At the HSE level, a neutral Li interstitial in RbNaPtAs2 (C2/c) (30-atom cell) shows a calculated max. energy gap near EF of 0.705 eV and a calculated energy gap between occupied and unoccupied states of 0.000 eV.

At the rVV10 level, a two-dimensional (2D) nanosheet of ordered Hf₀.₅Zr₀.₂₅Ti₀.₂₅Se₂ (C2/m) (1-layer) shows a formation enthalpy of -1.1 eV/atom.

According to r²SCAN, IrCoPbO₆ (P3̄1m) has an atomic volume of 11 A^3/atom.

According to r2SCAN+rVV10, a sheet of CaMgP2Se6 (R3) (1 layer) has a conduction-band effective mass of 0.47 mₑ.

According to PET-OMat-S (machine-learned potential), Sc₄NiCu₃ (P4/mmm) has an atomic volume of 17 A^3/atom.

According to r2SCAN+SOC, the (100) surface of CaPt3Si (I4mm) (4.0 Å film) (remark: doubtful) has a density of states N(E) averaged over approximately EF ± 0.2 eV of 0.217 states/eV per atom.

At the optB88-vdW level, the (0 1 0) facet of Mg₂ZrIr₃ (Cmmm) (film thickness 20.1 Å) shows a density of states N(E) averaged over approximately EF ± 0.2 eV of 0.426 states/eV per atom.

According to PET-OMat-S (machine-learned potential), Ni substituting for Ti (Ni_Ti) (next to 9 Pd and 5 Ti) in Ti₃Pd₅ (P4/mmm) (1 out of 12) has a substitution energy of 0.9 eV.

At the optPBE-vdW level, O substituting for N (site 1 of 2) in Y5ZrN6 (C2/m) (1 in 18) shows a density of states N(E) averaged over approximately EF ± 0.4 eV of 0.162 states/eV per atom.

At the r²SCAN level, Na substituting for Ni (Na_Ni) in Cu3Au-type PtNi₃ (1 out of 24) shows a density of states N(E) averaged over approximately EF ± 0.4 eV of 1.080 states/eV per atom, a near-EF spin polarization of -70.97 %, a total spin magnetic moment of the cell of 21.91 Bohr magnetons and a max. atomic spin moment ms of 0.994 Bohr magnetons.

According to r²SCAN, Al substituting for Zn in B2 YbZn (Pm-3m) (1 in 16) has a cell parameter a of 3.549 Å, an average nearest-neighbor distance at the 8-coordinate dopant site of 3.105 Å and a relative change in volume per atom of 0.467 %.

At the HSE level, ordered Hg₀.₂₅Zn₀.₇₅S₀.₂₅Te₀.₇₅ (Amm2) shows a calculated VBM–CBM gap of 1.0 eV.

At the BEEF-vdW level, ordered Ba₀.₂₅Ca₀.₇₅ZnSn (Cm) shows a density of states N(E) averaged over approximately EF ± 0.4 eV of 0.175 states/eV per atom.

According to rVV10, 1T-palladium diselenide has an atomic volume of 21 A^3/atom. In experiments on PdSe2 (Pbca), the volume is 21.20 Å³/atom (diffraction).

At the r²SCAN level, the (0 0 1) facet of La₂AsSe (I4₁/amd) (film thickness 6.1 Å) shows a specific surface energy of 0.6 J/m^2.

According to GGA-PBEsol, the (010) surface of InGa2P2Sb (Cm) (8.2 Å film) has an E_vac − E_VBM of 5.1 eV.